Computed values

TlPbBr3 [Pnma] | PET-MAD-S 1.6 (machine-learned potential) | mean atomic volume: 33.9 Å³ per atom
monoclinic Ag4PdCu3 [No. 12] | PBEsol | mean atomic volume: 14.5 Å³ per atom
triclinic C10H6F2N4 [No. 2] | r2SCAN+D3(BJ) (remark: doubtful: the cell isn't fully relaxed) | mean atomic volume: 10.1 Å³ per atom; vs observed: volume = 10.78 Å³/atom (293 K, diffraction)
NbV4Co [F-43m] | GAM (remark: doubtful) | mean atomic volume: 14.4 Å³ per atom
monoclinic Ga4Te2SeS [No. 6], -1% uniaxial strain along [010] | r2SCAN+D3(BJ) | mean atomic volume: 26.7 Å³ per atom
orthorhombic ZrSO [No. 62] | rVV10 | mean atomic volume: 16.9 Å³ per atom; vs observed: ZrSO (P213): volume = 15.40 Å³/atom (diffraction)
tetragonal NaBiS2 [No. 141] | MACE-MPA-0 (machine-learned potential) | mean atomic volume: 24.0 Å³ per atom
RhCo4 [I4/m] | PBEsol | mean atomic volume: 11.2 Å³ per atom
Ba2FeCuO4 [C2/m], at 4.5 GPa | CHGNet 0.3.0 (machine-learned potential) (remark: doubtful: it relaxed to a cell whose proportions differ from the given one's by over 8%) | mean atomic volume: 16.4 Å³ per atom
SnClI3 [P63mc] | rev-vdW-DF2 | mean atomic volume: 43.2 Å³ per atom
trigonal Sr3MgFe2O9 [No. 164] | r2SCAN | mean atomic volume: 11.3 Å³ per atom
cubic ZrPt7 [No. 225] | GFN1-xTB (tight binding) | mean atomic volume: 18.2 Å³ per atom